First-principles data

1T-SnSe2 (P-3m1), -1.5% biaxial strain in the (0001) plane by PBE+D3(BJ) → volume per atom 25.2 Å³/atom; vs experiment: unstrained SnSe2 (P-3m1): volume 25.64 Å³/atom (diffraction)
AgCu (P3m1, No. 156) by PBEsol → volume per atom 14.2 Å³/atom
fcc Cu by LDA → volume per atom 10.9 Å³/atom; vs experiment: volume 11.58 Å³/atom (diffraction)
HfZr2VTe8 (P3m1) by LDA → volume per atom 26.9 Å³/atom